When InZnAsTe (space group R3m) is calculated with r2SCAN meta-GGA, the V/N is 29 Å3/atom.

When InSbSe₃ (space group P3m1) is calculated with MACE-MPA-0+D3(BJ) (machine-learned potential), the V/N is 26 Å3/atom.

We ran MACE-MPA-0 (machine-learned potential) on La₃Se₂S (space group Immm) and found that its V/N is 27 Å3/atom.

When Sn₄Si₃ (space group R3m) is calculated with DFT (PBEsol), the V/N is 28 Å3/atom.

When NbLaB₄ (space group P6/mmm) is calculated with HSE06 hybrid DFT, the V/N is 11 Å3/atom.

We ran PET-OMAD-S (machine-learned potential) on cuprite (copper(I) oxide) and found that its V/N is 13 Å3/atom. Measurements on it find a volume of 12.96 Å³/atom (diffraction).

When Cu₁₂NbTi₂ (space group I4/m) (under 15 GPa pressure) is calculated with DFT (PBEsol), the V/N is 11 Å3/atom.

We ran DFT (PBEsol) on UGeSe (space group I4/mmm) and found that its V/N is 20 Å3/atom. In experiments on UGeSe (I4/mmm), the volume is 21.87 Å³/atom (diffraction).

We ran r2SCAN meta-GGA on tin carbide (SnC) (space group P6₃mc) (uniaxial [112̄0] strain of -1.6%) and found that its V/N is 16 Å3/atom.

We ran DFT (PBEsol) on Mg4HfTiO8 (space group P-1) and found that its V/N is 12 Å3/atom.

We ran DFT (PBEsol) on Ru₃MnHf₂ (space group R3̄m) and found that its V/N is 15 Å3/atom.

We ran N12 on VTaP₂O₁₀ (space group P4mm) (under 6 GPa pressure) and found that its V/N is 11 Å3/atom.